Computed values

rev-vdW-DF2 run on nickel tungstate (space group #13) finished: unit cell dimension a = 4.558 Å, b-axis length = 5.667 Å, lattice constant c = 4.926 Å, ∠(a, c) = 89.89 degrees; vs measured: a = 4.599, b = 5.661, c = 4.907 Å (powder, on the paper's own axes)
DFT (r2SCAN) run on Eu3 S9 Sb4 (space group #62) finished: unit cell dimension a = 16.271 Å, b-axis length = 4.006 Å, lattice constant c = 24.175 Å; vs measured: a = 16.495, b = 4.031, c = 23.843 Å (diffraction, on the paper's own axes)
vdW-DF2 run on hexagonal vanadium diboride finished: unit cell dimension a = 3.008 Å, lattice constant c = 3.110 Å; vs measured: a = 3.001, c = 3.061 Å (AlB2 type)
DFT (PBEsol) run on GdMnO3 (space group Pnma) finished: unit cell dimension a = 5.619 Å, b-axis length = 7.533 Å, lattice constant c = 5.271 Å; vs measured: a = 5.866, b = 7.431, c = 5.318 Å (diffraction, on the paper's own axes)
PBE+D3 run on thallium bismuth sulfide (space group #166) finished: unit cell dimension a = 4.098 Å, lattice constant c = 22.002 Å; vs measured: a = 4.15 Å (rhombohedral, hexagonal axes)
revPBE+D3 run on La4FeSb2S10 (space group Pbcm) finished: unit cell dimension a = 14.892 Å, b-axis length = 7.494 Å, lattice constant c = 12.978 Å; vs measured: a = 15.066, b = 7.59, c = 13.341 Å (293 K, diffraction, on the paper's own axes)
HSEsol run on rhodium triantimonide (space group #204) finished: unit cell dimension a = 9.179 Å; vs measured: a = 9.229 Å (skutterudite, 298 K)
DFT (r2SCAN) run on B2 TiRu (space group Pm-3m) finished: unit cell dimension a = 3.072 Å; vs measured: a = 3.067 Å (diffraction)
r2SCANh run on MgNi3C (space group Pm-3m) finished: unit cell dimension a = 3.770 Å; vs measured: a = 3.812 Å (cubic anti-perovskite)
rev-vdW-DF2 run on Eu1 P2 Zn2 (space group #164) finished: unit cell dimension a = 4.063 Å, lattice constant c = 6.801 Å; vs measured: a = 4.085, c = 7.002 Å (trigonal anti-La2O3 (CaAl2Si2) type, single crystal, 213 K, single-crystal X-ray diffraction)
DFT (r2SCAN) run on monoclinic GaTe (space group C2/m) finished: unit cell dimension a = 18.227 Å, b-axis length = 4.102 Å, lattice constant c = 10.822 Å, ∠(a, c) = 107.51 degrees; vs measured: a = 17.404, b = 4.077, c = 10.456 Å (on the paper's own axes)
DFT (r2SCAN) run on B1 yttrium nitride finished: unit cell dimension a = 4.894 Å; vs measured: a = 4.877 Å (NaCl type, 296 K)